Calculated properties

- Ga2GeTe (R3m, rhombohedral), (11-20) face, 8.3 Å film: DFT-PBE calculated band gap 0.56 eV
- ZnSiO3 (R32, rhombohedral), point defect Cu_Zn, 1 in 8: DFT (LDA) (remark: doubtful: it includes the strain energy of another functional's geometry) substitution energy E_sub 2.47 eV
- In2GaAs3 (P3m1), Si substituting for Ga (site 1 of 2), 1 in 6: SevenNet-0 (machine-learned potential) substitution energy E_sub 0.75 eV
- InGaSb2 (P3m1), (11-20) surface, 6.8 Å film: DFT-PBEsol E_vac − E_CBM 4.40 eV
- Bi2Sb2SeTe5, point defect Te_Bi^{0} in a sheet, 20-atom cell: r2SCAN+rVV10 (remark: doubtful) work function 4.66 eV
- orthorhombic Bi2Se3: MACE-MPA-0 (machine-learned potential) average volume per atom 30.1 Å3/atom [experiment: volume = 28.11 Å³/atom (diffraction)]
- HfGeO4 (Cmmm), Ga substituting for Ge, 1 in 4: DFT (LDA) substitution energy E_sub 1.22 eV
- CdHgBe3Se5 (cadmium mercury beryllium selenide) (Imm2, orthorhombic), point defect Se_Hg^{0}, 50-atom cell, from the pure elements: PBEsol+D3 (remark: doubtful: it includes the strain energy of another functional's geometry) E_form 1.55 eV
- spinel Ga2CdO4: revPBE (remark: doubtful: it includes the strain energy of another functional's geometry) enthalpy of formation -1.47 eV per atom [experiment: formation enthalpy = -324.1 kcal/mol (298 K)]
- FeCoB (Fmmm), (110) surface, 5.3 Å film: DFT-PBEsol surface formation energy 3.07 J/m2
- 1T-TiS2, point defect Sb_S, under +1.5% of biaxial strain in the (0001) plane, 1 in 18: PBE+D3(BJ) lattice parameter a 3.412 Å, unit-cell parameter c 5.519 Å, mean distance between the dopant and its 3 nearest neighbours 2.839 Å, relative variation of the volume per atom 0.645 %
- Be-Co compound BeCo (Pm-3m, cubic), (1 1 0) face, 7.3 Å film: rSCAN (remark: doubtful: it includes the strain energy of another functional's geometry) surface formation energy 2.69 J/m2
- Co-Ag-Cu compound CoAgCu (P3m1, trigonal): DFT-PBEsol (remark: not the ground state) lattice parameter a 2.638 Å, unit-cell parameter c 6.467 Å
- HfTiN2 (hafnium titanium nitride) (C2/m, monoclinic), (0 1 0) face, 13.9 Å film: DFT (LDA) (remark: doubtful: it includes the strain energy of another functional's geometry) surface formation energy 3.27 J/m2
- bcc Mo, (1 1 0) face, 15.4 Å film: optB88-vdW electronic density of states near the Fermi level (within about 0.2 eV) 0.798 states/eV per atom
- Cu-Al compound CuAl (P4/mmm, tetragonal), (1 1 0) face, 6.2 Å film: RPBE+D3 work function 4.33 eV
- In2TeSe (Cm, monoclinic), atomically thin sheet, 2 layers: PBE+D3(BJ) calculated lowest direct bandgap 0.973 eV
- Ba-Sn compound BaSn (Cmcm, orthorhombic), (0 0 1) face, 7.1 Å film: DFT-PBE mean NN distance 3.296 Å, slab thickness d between the centres of the outermost atoms 4.857 Å, minimum atomic pair distance r_min 2.927 Å
- NbWMo (P3m1), Pb substituting for Nb, 1 in 9: DFT-r2SCAN lattice parameter a 4.534 Å, unit-cell parameter c 2.793 Å, mean distance between the dopant and its 8 nearest neighbours 2.846 Å, relative variation of the volume per atom 1.118 %
- NiCu5 (C2/m), (010) surface, 7.5 Å film: DFT-r2SCAN (remark: doubtful: it includes the strain energy of another functional's geometry) surface formation energy 1.87 J/m2
- rock-salt ZnO, (0 0 1) face, 4.3 Å film: DFT-PBE (remark: doubtful: it includes the strain energy of another functional's geometry) surface formation energy 0.48 J/m2
- PbGeP2 (P3m1): r2SCAN+D3(BJ) average volume per atom 27.2 Å3/atom
- B20 NiSi (P2_13, cubic), (0 0 1) face, 6.7 Å film: DFT-PBEsol (remark: doubtful: the average over energy may be far from the value at the Fermi level itself, and can even change the other way) electronic density of states near the Fermi level (within about 0.2 eV) 0.373 states/eV per atom
- Cs2PdF6 (cesium palladium fluoride) (Fm-3m, cubic), (1 1 0) face, 12.6 Å film: DFT-PBE (remark: doubtful: it includes the strain energy of another functional's geometry) surface formation energy 0.17 J/m2
- Ba2LaTaO6 (barium lanthanum tantalum oxide) (C2/m, monoclinic): DFT-PBEsol lattice parameter a 10.44 Å, cell parameter along the b axis 6.046 Å, unit-cell parameter c 6.132 Å
- Tl2WCl6 (thallium tungsten chloride) (Fm-3m, cubic), point defect H_i^{0}, 36-atom cell, from the pure elements: DFT-PBEsol (remark: doubtful: it includes the strain energy of another functional's geometry) E_form 2.84 eV
- stannite CdCu2GeSe4 (I-42m, tetragonal), (1 0 0) face, 14.3 Å film: DFT-HSE06 calculated band gap 1.41 eV [experiment: bulk CdCu2GeSe4 (α, stannite type, I-42m): band gap = 1.2 eV]
- baddeleyite (ZrO2), (0 0 1) face, 5.2 Å film: DFT-PBEsol mean NN distance 1.975 Å, slab thickness d between the centres of the outermost atoms 4.451 Å, minimum atomic pair distance r_min 1.960 Å
- TaNbN2 (tantalum niobium nitride) (C2, monoclinic): DFT-PBE enthalpy of formation -1.14 eV per atom
- ZrTiO4 (zirconium titanium oxide) (Pmma, orthorhombic), (1 0 0) face, 5.8 Å film: MACE-MPA-0 (machine-learned potential) surface formation energy 0.63 J/m2
- SnGeS4, atomically thin sheet: SCAN ionization potential 6.77 eV
- Ga4PAs2Sb (Pmm2, orthorhombic): MACE-MPA-0 (machine-learned potential) bulk modulus K 61 GPa